Simulation summary

C5 Ge1 Si4 Sn2 (#6), -2.4% uniaxial strain parallel to [100]; LDA; mean density of states in a window of roughly ±0.4 eV centred on E_F 0.097 states/eV per atom
K2PdCl4 (P4/mmm); LDA; direction-averaged optical dielectric constant 2.862; directionally averaged long-wavelength refractive index 1.692; vs expt.: refractive index = 1.71 (at 589 nm, in the basal plane)
TaN (P63mc); HSEsol+SOC; calculated energy band gap 0.0 eV; vs expt.: TaN (ε, hexagonal B35): band gap = 0 eV (a metal, no gap)
carbon (C), atomically thin sheet, -1.2% in-plane biaxial strain; AIREBO (force field); strain energy E_s 10.41 meV/atom; avg. in-plane σ_2D (tension > 0) -5.672 N/m
C1 Si5 (#44); PBEsol; compression modulus 116 GPa
AlVC2 (aluminum vanadium carbide) (#156), under biaxial strain of +2% in the (0001) plane; PET-OMAD-S (machine-learned potential); strain energy E_s 11.56 meV/atom; mean in-plane stress (negative in compression) 8.547 GPa
MgCdS2 (magnesium cadmium sulfide) (#166), uniaxial [11-20] strain of -2.4%, laterally clamped; PBE; static dielectric constant ε_0 22
TiGeO4 (Pmmm), +1% uniaxial strain along [100]; PBE; calculated min. direct gap 1.234 eV
dwornikite (H2NiSO5), +1% uniaxial strain parallel to [001]; PBE; calculated energy band gap 1.3 eV
alpha-silver antimony disulfide (#15), +1.5% uniaxial strain parallel to [001]; PBE; harmonic mean of the directional hole effective masses 0.947 m_e; strain energy E_s 0.491 meV/atom; σ (uniaxial, tension positive) 0.444 GPa
KLiPdBr4 (potassium lithium palladium bromide) (#47); PBE0@PBE; calculated min. direct gap 3.005 eV
intermetallic Ni3AuIn2 (#164); revPBE (remark: doubtful: it includes the strain energy of another functional's geometry); formation energy from the elements -0.1 eV per atom
Ge1 Si1 (#156), P = 4 GPa; Tersoff (force field); V/N 20 Å³ per atom
In2Ga3P5 (I-4m2); PBEsol; effective mass of electrons 0.07 m_e
brucite MgH2O2 (P-3m1); LDA; harmonic mean of the directional hole effective masses 1.206 m_e; G_Hill 51.21 GPa; Young's modulus (Voigt–Reuss–Hill average) 124.5 GPa; elastic tensor component C11 185.8 GPa; elastic tensor component C12 54.85 GPa; vs expt.: shear modulus = 33.4 GPa (Brillouin elastic constants), C11 = 156.7 GPa (brucite, trigonal, single crystal, 300 K, Brillouin scattering), C12 = 44.4 GPa (brucite (CdI2-type, trigonal), single crystal, 300 K, Brillouin spectroscopy)
C3 Mo1 Si2 (#156); PBEsol; formation energy from the elements 0.1 eV per atom
NiAs-type manganese monotelluride, under biaxial strain of -3% in the (0001) plane; HSE06; net magnetization 0.0 μB per atom
Ge2STe (Cm), -2.4% uniaxial strain along [100]; PBE (remark: doubtful: the result may have an error that comes from the set-up or the analysis); distance from germanium to the furthest atom in its first coordination sphere 3.170 angstrom
NbNCl (Pmn21); r2SCAN; density ρ 3.880 g cm⁻³; mean NN distance 2.074 angstrom; unit cell dimension a 3.119 angstrom; b-axis lattice constant 7.658 angstrom; lattice constant c 5.102 angstrom; mean bond length between the Cl site and its 2 nearest neighbours 2.501 angstrom
intermetallic TaRuRhCo (#47), -3% uniaxial strain parallel to [010]; PBEsol; V/N 13 Å³ per atom
tin(II) oxide (SnO), atomically thin sheet, uniaxial strain of +3% parallel to the shortest primitive vector, no Poisson relaxation; LDA (VWN) (remark: doubtful); harmonic mean of the directional hole effective masses 4.944 m_e
Ag1 As2 Cu1 S2 (#31), (001) in-plane biaxial strain of +1%, no out-of-plane cell relaxation; MACE-MPA-0 (machine-learned potential); strain energy E_s 1.352 meV/atom; mean in-plane stress (negative in compression) 0.957 GPa
In2 S1 Se2 (#156), P = 1.5 GPa; PBE+D4; calculated energy band gap 0.0 eV
WMoTe4 (tungsten molybdenum telluride) (#6); PBE+D3(BJ); formation energy from the elements -0.2 eV per atom